Calculated properties

| Compound | Symmetry | Case | Theory | Remark | Result | expt. |
|---|---|---|---|---|---|---|
| Sc2YN3 | Immm | - | M11-L | doubtful | m_e* 0.29 mₑ | - |
| RuNi3Ge2 | P4mm | - | GGA-PBEsol | - | E_form -0.3 eV/atom | - |
| WSeTe | C2/m, no. 12 | - | optPBE-vdW | - | average volume per atom 25 Å3/atom | - |
| CuAu | P3̄m1, no. 164 | - | PET-OMAD-S (machine-learned potential) | - | average volume per atom 15 Å3/atom | CuAu (P4/mmm): volume 14.39 Å³/atom (diffraction) |
| SrGeV₂O₈ | C2/m, no. 12 | - | GGA-PBEsol | - | B_0 63 GPa | - |
| BaCaF₂ | R3̄m, no. 166 | - | SevenNet-l3i5+D3(BJ) (machine-learned potential) | - | single-crystal elastic constant C44 15.15 GPa; Poisson's ratio from the Hill-averaged bulk and shear moduli 0.411; longitudinal wave speed c_L in a polycrystal 3.457 km s⁻¹; polycrystalline transverse sound velocity 1.345 km s⁻¹; Debye temperature Θ_D from the average sound velocity 154.9 K | - |
| YScIn₂N₄ | P4̄2m, no. 111 | - | GGA-PBEsol | doubtful | average high-frequency dielectric constant 7.063; long-wavelength refractive index n_∞ averaged over polarisation directions 2.658 | - |
| Sc₂TiGa | P4/mmm, no. 123 | in the Sc₂HfGa lattice | GGA-PBEsol | - | electronic density of states near the Fermi level (within about 0.2 eV) 1.030 states/eV per atom; average Fermi velocity 2.662 10⁵ m/s; ħω_p (directional average) 3.493 eV; bare in-plane plasma frequency ω_p,ab 3.847 eV; ħω_p,c 2.645 eV; direction-averaged ρλ 12.54 10⁻¹⁶ Ω m² | - |
| Nb₃B₄ | Immm, no. 71 | - | r²SCAN | - | electron-phonon coupling constant λ 0.347; electronic mean free path ℓ at 300 K 11.39 nm | - |
| MnFe₂Ni | I4/mmm, no. 139 | - | MEAM (force field) | - | minimum optical phonon frequency ω_min at the Γ point (imaginary modes negative) 169.8 1/cm | - |
| CaRh₃InGe | P6̄m2, no. 187 | - | GGA-PBEsol | - | E_form -0.5 eV/atom | - |
| PbTa₂O₆ | C2/m, no. 12 | - | r²SCAN | - | maximum zone-centre vibrational frequency of the computational cell 838.3 1/cm | - |